DFT results

crystal; symmetry; case; method; volume per atom [A^3/atom]; lab value
tin rhenium sulfide (SnReS4); C2/m, monoclinic; external pressure of 6 GPa; rVV10; 19.0; -
Ta2GeSeTe; P3m1, trigonal; -; BEEF-vdW; 23.4; -
TlLa2NaSe3S; C2/m, monoclinic; C2/m configuration, 42% heteroatomic pairs; PET-MAD-S 1.6 (machine-learned potential); 30.1; -
ZnBeSi2As4; I-42m, tetragonal; -; DFT (PBEsol); 20.0; -
VMo2 intermetallic; I4/mmm, tetragonal; -; PET-OMat-S (machine-learned potential); 14.9; -
4H-zinc sulfide; P63mc, hexagonal; uniaxial [1-100] strain of -1%; DFT (PBEsol); 19.1; unstrained ZnS (4-layer polytype, P63mc): volume 19.81 Å³/atom (diffraction)
Ag4CuNiSn2 intermetallic; Pm, monoclinic; uniaxial [100] strain of -1%; PET-OMat-S (machine-learned potential); 17.6; -
WPd7; I4/mmm; at 3 GPa; EAM (force field); 15.0; -
La4Ag2CdGa intermetallic; R-3m, rhombohedral; -; DFT (PBEsol); 26.8; -
Mg3Pt2Ga4 intermetallic; C2/m, monoclinic; -; DFT (PBEsol); 16.6; -
TaWCo3Al3 intermetallic; Pmm2, orthorhombic; -; MACE-MPA-0 (machine-learned potential); 13.5; -
KH2PO3S; Cm, monoclinic; +3% isotropic strain within the (001) plane; LAK; 14.7; unstrained KH2PO3S (Cm): volume 14.40 Å³/atom (293 K, diffraction)
YCa3NP2; Immm, orthorhombic; uniaxial [001] strain of -0.75%; DFT (PBEsol); 21.6; -
SrRuO3; P21/m; -; MACE-MPA-0 (machine-learned potential); 13.6; SrRuO3 (Pnma): volume 12.08 Å³/atom (diffraction)
MoSiGe; P3212, trigonal; -; DFT (PBEsol); 14.0; -
HfPd7 intermetallic; Fm-3m, cubic; external pressure of 3 GPa; optPBE-vdW; 15.6; -